Calculated properties

diamond cubic Si (space group Fd-3m); GGA-PBE; theoretical bandgap energy: 0.61 eV; vs expt.: band gap = 1.12 eV (diamond cubic, 300 K, absorptance spectroscopy with Tauc analysis)
trigonal magnesium silicon nitride (space group P3m1); HSE06@PBE; theoretical bandgap energy: 2.99 eV; vs expt.: MgSiN2 (wurtzite-type superstructure, orthorhombic, Pna21): band gap = 5.6 eV (powder, X-ray absorption and emission spectroscopy)
monoclinic Ir2Cu3Ni3 (space group P2/m), 3 + 3 superlattice; GGA-PBE; theoretical bandgap energy: 0.00 eV
tetragonal PbGeZn2O4 (space group P4mm), 1 + 1 superlattice; rev-vdW-DF2; theoretical bandgap energy: 1.19 eV
GeSb2S4, two-dimensional crystal; DFT-LDA (remark: doubtful: the gap is so narrow that the bands may be crossed or inverted); theoretical bandgap energy: 0.02 eV
WMoSe2S2 (space group P-6m2), 2 + 2 superlattice; GGA-PBE; theoretical bandgap energy: 0.58 eV; vs expt.: WMoSe2S2 (alloy, P63/mmc): optical gap = 1.74 eV (nanostructure, UV-Vis absorbance)
tetragonal ordered NaAgTe0.5Se0.5 (space group P4mm), 1 + 1 superlattice; HSE; theoretical bandgap energy: 1.02 eV
2H-copper(I) gallium oxide; GGA-PBEsol; theoretical bandgap energy: 0.95 eV; vs expt.: CuGaO2 (delafossite): optical gap = 3.6 eV (direct absorption edge)
Sn2GeSi (space group P-4m2); HSEsol (remark: doubtful: the step to a band edge, which was taken from another method's bands, may not hold here); theoretical bandgap energy: 0.53 eV
orthorhombic Nb2TiVSi4 (space group Pmm2); GGA-PBEsol; theoretical bandgap energy: 0.00 eV
tungsten(IV) telluride, two-dimensional crystal, two layers, turned 180°, Te over Te; rev-vdW-DF2; theoretical bandgap energy: 1.13 eV
InPN2, sheet; PBE+D3; theoretical bandgap energy: 0.00 eV
molybdenum(IV) telluride, two-dimensional crystal; r²SCAN+rVV10; theoretical bandgap energy: 1.22 eV
PtS2, sheet, two layers, turned 180°, S over S; HSE06@PBE; theoretical bandgap energy: 2.14 eV
monoclinic ordered GeS0.25Se0.25Te0.5 (space group Pm); GW (G₀W₀@PBE); theoretical bandgap energy: 0.72 eV
trigonal In3PSb2 (space group P3m1); WC; theoretical bandgap energy: 0.00 eV
rock-salt silver monochloride; GGA-PBEsol; theoretical bandgap energy: 0.72 eV; vs expt.: band gap = 3.2 eV (rock-salt, 300 K, indirect)
orthorhombic ordered PdGe0.5Si0.5 (space group Pmn2_1); DFT-LDA; theoretical bandgap energy: 0.00 eV
WSSe, two-dimensional crystal, two layers, parallel, Se over a hollow; HSE06@PBE; theoretical bandgap energy: 1.57 eV
cubic lithium oxide chloride (space group Pm-3m); TPSS; theoretical bandgap energy: 5.11 eV
Mo2TeSSe2 (space group R3m), 2 + 2 superlattice; optB88-vdW; theoretical bandgap energy: 0.00 eV
In2AlBN4 (space group P3m1), 1 + 1 superlattice; GW (G₀W₀@PBE); theoretical bandgap energy: 1.23 eV
AlInGa4P6 (space group P3m1), 2 + 2 superlattice; GGA-PBE; theoretical bandgap energy: 1.21 eV
trigonal ordered WS1.5Se0.5 (space group P3m1); HSE06@PBE; theoretical bandgap energy: 1.27 eV
trigonal HfSeS (space group P-3m1), 2 + 2 superlattice; HSE06@PBE; theoretical bandgap energy: 0.96 eV
CdSc2Se4, two-dimensional crystal, two layers, parallel, Se over Se; GGA-PBEsol; theoretical bandgap energy: 1.22 eV
cubic Li2CuSb (space group F-43m); RPBE; theoretical bandgap energy: 0.48 eV
GaS, sheet; DFT-LDA; theoretical bandgap energy: 2.40 eV
tungsten(IV) selenide, two-dimensional crystal, two layers, parallel, Se over W; HSE06@PBE; theoretical bandgap energy: 1.77 eV
ScInN2 (space group P3m1), 3 + 3 superlattice; r²SCAN; theoretical bandgap energy: 1.17 eV
Ag2CoSn (space group Pm); GGA-PBEsol; theoretical bandgap energy: 0.00 eV
boron nitride, two-dimensional crystal, two layers, turned 180°, N over B; HSE (remark: doubtful: the step to a band edge, which was taken from another method's bands, may not hold here); theoretical bandgap energy: 5.77 eV